WC gives L12 Pd₃Au a density of states within about 0.2 eV of the Fermi level of 1.307 states/eV per atom.
r2SCAN+rVV10 gives TaBiPb₂O₆ (space group Amm2) ((001)-plane biaxial strain: +0.8%) a calculated smallest direct gap of 2.265 eV.
GFN1-xTB (tight binding) predicts that Al2Ga2P2AsSb (space group Cm) has a volume of 23.1 Å³/atom.
DFT (LDA) gives CdI2-type NiTe₂ a density of states within about 0.2 eV of the Fermi level of 0.512 states/eV per atom and a mean Fermi velocity of 6.484 10⁵ m/s.
rVV10 gives ScPbPI2 (space group P-6m2) a volume of 38.8 Å³/atom.
WC gives ordered Sn₀.₂₅Si₀.₂₅Ge₀.₅ (space group P3m1) (remark: doubtful: it includes the strain energy of another functional's geometry) a formation energy of 0.08 eV/atom.
PBE+D3(BJ) predicts that Mo2S3Te (space group P3m1) (-1.5% uniaxial strain along [0001]) (remark: without LO-TO splitting) has a highest zone-center phonon frequency of 452 cm-1.
DFT-PBE gives Nb3VSe8 (space group P3m1) a density of states within about 0.4 eV of the Fermi level of 0.637 states/eV per atom, a spin polarisation near the Fermi level of -6.78 % and a largest spin moment on one atom of 1.222 μB.
HSE03 gives a 2D form of AlCuI₄ (biaxial strain ε∥ = +0.5%) a calculated smallest direct gap of 1.768 eV.
DFT-PBE predicts that ordered Cd₀.₂₅Hg₀.₂₅Zn₀.₅Te (space group Cm) has a calculated smallest direct gap of 0.303 eV.
DFT-PBE gives AgCs₂SbBr₆ (space group Fm3̄m) (fixed Cs₂AgSbI₆ cell) a mean electron effective mass of 0.28 m_e.
Experimentally, HfTiO4 (orthorhombic alpha-PbO2 type, disordered, Pbcn) has a formation enthalpy of -2034 kJ/mol (powder, 298 K, oxide-melt solution calorimetry with tabulated oxide enthalpies). DFT-PBEsol gives ordered Hf₀.₅Ti₀.₅O₂ (space group P2₁2₁2) a formation energy of -3.38 eV/atom.
DFT-PBEsol predicts that ordered Ta₀.₂₅Nb₀.₇₅P (space group C2) ((001)-plane biaxial strain: +1.5%) has a lattice constant a of 4.763 Å, a lattice constant b of 11.45 Å, a lattice constant c of 4.663 Å, a density of 7.620 g/cm³, a mean distance to the nearest neighbour of 2.517 Å and a shortest distance from Nb to its first shell of neighbours of 2.517 Å.
PBE+D3(BJ) predicts that ordered In₀.₂₅Ga₀.₇₅Te (space group P3m1) has a formation energy of -0.28 eV/atom.
DFT-PBE gives TiFe₂LaO₆ (space group P3m1) (fixed LaLu₂TiO₆ cell) a mean distance to the nearest neighbour of 2.077 Å and a mean distance from the Fe site to its first shell of neighbours of 2.184 Å.
HSE06@PBE predicts that ordered Ge₀.₅Si₀.₅O₂ (space group C2) ((001)-plane biaxial strain: +1.5%) has a calculated band gap of 5.73 eV.
DFT-PBEsol gives Sc2O3 (space group R3m) a hole mass (harmonic mean over directions) of 0.954 m_e.
AM05 gives ordered MgGe₀.₅Sn₀.₅O₃ (space group Cc) ((100)-plane biaxial strain: +1.5%) a mean electron effective mass of 0.36 m_e.
DFT-PBEsol predicts that ordered NaTa₀.₅Nb₀.₅O₃ (space group P4/mmm) ((001)-plane biaxial strain: -1.5%) has a strain normal to the (001) plane of 0.503 %.
DFT (LDA) predicts that ordered Hg₀.₅Zn₀.₅Te (space group P3m1) (+1.5% uniaxial strain parallel to [0001]) has a volume of 30.0 Å³/atom.
Measurements on Ru2Th (Fd-3m) find a formation enthalpy of -86.5 kJ/mol (give or take 0.017, by direct synthesis calorimetry). DFT (LDA) predicts that cubic Laves phase Ru₂Th has a formation energy of -0.27 eV/atom.
DFT-PBEsol gives ordered Zr₀.₁₂₅Ti₀.₈₇₅N (space group C2/m) ((001)-plane biaxial strain: +1%) a longest distance from Zr to its first shell of neighbours of 2.196 Å and a strain normal to the (001) plane of -0.697 %.
DFT-PBEsol predicts that RuLuB (space group P6̄2m) ((0001)-plane biaxial strain: +2%) (remark: doubtful) has a density of states within about 0.2 eV of the Fermi level of 0.788 states/eV per atom and an energy relative to the unstrained cell of 9.510 meV/atom.
DFT-PBE predicts that CdAg (space group Pm-3m) has an elastic constant C44 of 46.15 GPa and a Poisson's ratio (Hill average) of 0.395.